First-principles data

At the HISS level, Al2AuAgSc2 (P3) shows a calculated band gap of 0.00 eV.
As measured, bulk SnPbO3 (Fd-3m) has a band gap of 2.8 eV (powder, UV-vis diffuse reflectance). At the HSE06 level, SnPbO3 (100) (C2/m) (12.5 Å thick) shows a calculated band gap of 3.16 eV.
At the r2SCAN level, CuCrSc4C4 (Cm) shows a calculated band gap of 0.00 eV.
At the HSE06 level, In2V4CN (P-3m1) shows a calculated band gap of 0.00 eV.
At the HSE06 level, BiTeS2O (100) (P4/nmm) (11.8 Å thick) shows a calculated band gap of 0.00 eV.
At the HISS+SOC level, IrKS2 (R3m) shows a calculated band gap of 2.92 eV.
According to rVV10, Sb4TeSe3Br4 (P3m1) has a calculated band gap of 0.71 eV.
According to LAK, TiHf5Si6 (C2) has a calculated band gap of 0.00 eV.
At the HSE06 level, the (10-11) surface of HfNi6Ge6 (P6/mmm) (3.8 Å film) shows a calculated band gap of 0.00 eV.
At the HSE06 level, AuScBa (100) (P4/nmm) (9.6 Å thick) shows a calculated band gap of 0.00 eV.
According to HSEsol, BiIrSr2O6 (P-1) (remark: not the ground state; doubtful) has a calculated band gap of 0.72 eV.
According to PBEsol+DMFT, Pt4WMoSi6 (Pm) has a calculated band gap of 0.00 eV.